Simulation summary

## Rb4PtPdC4 in P-3m1, no. 164, (0001)-plane biaxial strain: -3%
r²SCAN+rVV10 results
theoretical direct band gap: 1.523 eV

## BaZrO3 in I4/mcm, no. 140, -0.5% uniaxial deformation along [001]
HSE06@PBE results
theoretical direct band gap: 5.114 eV
experiment: unstrained BaZrO3 (cubic perovskite, Pm-3m): smallest direct gap 4.89 eV (UV-visible transmittance)

## AlGa3O6 in Cm, no. 8, +1.5% (001) biaxial strain, out-of-plane dimension fixed
optB88-vdW results
theoretical direct band gap: 2.498 eV
experiment: Al0.5Ga1.5O3 (alloy, monoclinic beta, C2/m): band gap 5.15 eV (film, XPS energy loss onset)

## InGaAlAs3 in Cm
PBE0@PBE results
theoretical direct band gap: 1.929 eV

## Al2InGaO6 in P-6m2, no. 187
HSE06@PBE results
theoretical direct band gap: 3.398 eV

## AlSb, +1.5% uniaxial deformation along [001]
DFT-r2SCAN results
theoretical direct band gap: 2.041 eV
experiment: unstrained AlSb (F-43m): smallest direct gap 2.22 eV (300 K)

## In2SeS, 2D form, uniaxially strained by +2.4% along a shortest lattice vector
DFT-PBE results
theoretical direct band gap: 1.503 eV

## dolomite-type SrB2SnO6 in R-3, no. 148
HSE06@PBE results
theoretical direct band gap: 5.856 eV

## K3ClI2 in P-3m1, no. 164, (11-20)-plane biaxial strain: +2.4%
PBE0 results
theoretical direct band gap: 5.333 eV

## Sn2ZrTiO6 in P4/mmm, no. 123, at the lattice parameters of Pb2ZrTiO6
DFT-HSE06 results
theoretical direct band gap: 2.503 eV

## cinnabar (HgS) in P3221, no. 154, -2.25% (10-10) biaxial strain, out-of-plane dimension fixed
GW (G0W0@PBE) results
theoretical direct band gap: 1.778 eV
experiment: unstrained HgS (red HgS, P3121): band gap 2.1 eV

## Ca2MgZn3O6 in R3, no. 146, -3% (0001) biaxial strain, out-of-plane dimension fixed
HSE06@PBE results
theoretical direct band gap: 3.560 eV

## Sc2InGaO6 in Cm, +0.75% uniaxial strain along [010]
DFT-PBE results
theoretical direct band gap: 3.114 eV

## NaLi2CuTiSe4 in P-42m, no. 111, (001)-plane biaxial strain: -3%
GLLB-SC results
theoretical direct band gap: 3.040 eV

## PbSc2B2Se7 in R32, no. 155
HSE03 results
theoretical direct band gap: 2.552 eV

## ScGa2BN4 in Pm, no. 6, at the lattice parameters of ScAl2BN4
BLYP results
theoretical direct band gap: 2.850 eV

## SiO2 in P3121
GW (G0W0@PBE) results
theoretical direct band gap: 9.346 eV
experiment: SiO2 (P42/mnm): optical gap 8.75 eV (single crystal, 290 K, optical absorption threshold)

## SnGeSb4Te8 in C2/m, no. 12, (100)-plane biaxial strain: +1%
DFT (LDA) results
remark: doubtful: the gap is so narrow that the bands may be crossed or inverted
theoretical direct band gap: 0.095 eV

## LiRuN in P63mc
PBE0 results
theoretical direct band gap: 2.113 eV

## NaBiF2Br2 in P4mm, no. 99, (001)-plane biaxial strain: -1%
WC results
theoretical direct band gap: 1.333 eV

## Ca2ZrTiO6 in P4/mmm, no. 123, at the lattice parameters of Sr2ZrTiO6
DFT-PBEsol results
theoretical direct band gap: 1.900 eV

## Al4As3P in P3m1
DFT-PBEsol results
theoretical direct band gap: 1.723 eV

## As4S3Se3 in Cm, no. 8
PBE0@PBE results
theoretical direct band gap: 1.884 eV

## LiAgTa2O6 in R3, no. 146
HSE03 results
theoretical direct band gap: 3.537 eV